Calculated properties

ThIrSn [P-62m] / DFT-r2SCAN / cell volume per atom: 22.7 A^3/atom
YIrC2 [Amm2] / isotropic Eliashberg theory in PBEsol / superconducting critical temperature Tc from the isotropic Eliashberg equations: 0.4 K
Hf4C2NCl2 [P-3m1] / r2SCAN+rVV10 / minimum plasma energy over polarizations: 0.88 eV / total solar absorptance of a smooth, flat surface: 43 % / plasmonic quality factor −ε1/ε2 at 633 nm: 0.00 / power reflection coefficient at 633 nm: 55 % / reflectance contrast between polarisations at 633 nm: 37 points
CaPt2Ga2 [I4/mmm] / DFT-r2SCAN / density ρ: 9.95 g/cc / E_hull (compound itself excluded from the hull): 53 meV/atom / E_coh: 4.73 eV/atom / total density of states (TDOS) at EF: 0.42 per eV per atom
CaSiN2 (calcium silicon nitride) [I-42d] / DFT-PBEsol / calculated band gap: 3.98 eV [lab value: CaSiN2 (Pbca): optical gap = 4.5 eV (at an unstated temperature, by diffuse reflectance)]
Ca3Cu2FeN4 [Pmmm] / DFT-r2SCAN / density ρ: 4.21 g/cc / E_coh: 4.33 eV/atom / total density of states (TDOS) at EF: 0.189 per eV per atom
HfRhGa [P-62m] / DFT-r2SCAN / cell volume per atom: 16.6 A^3/atom
Y2Ni2I [Cmcm] / r2SCAN+rVV10 / calculated band gap: 0.00 eV
ordered AlSb0.4As0.6 [I-4m2] / DFT-HSE06 / calculated direct band gap: 1.59 eV
Cu2SiSe3 [Cc] / DFT-r2SCAN / density ρ: 5.25 g/cc / E_hull (compound itself excluded from the hull): 19 meV/atom / E_coh: 3.69 eV/atom [lab value: density = 5.237 g/cm³ (β, monoclinic, X-ray density)]
ordered Cs0.5K0.5VS3 [P1] / DFT-r2SCAN / density ρ: 2.91 g/cc / E_hull (compound itself excluded from the hull): 41 meV/atom / E_coh: 4.00 eV/atom
BPO4 [Cm] / DFT-HSE06 / cell volume per atom: 11.4 A^3/atom [lab value: BPO4 (P3121): volume = 9.48 Å³/atom (diffraction)]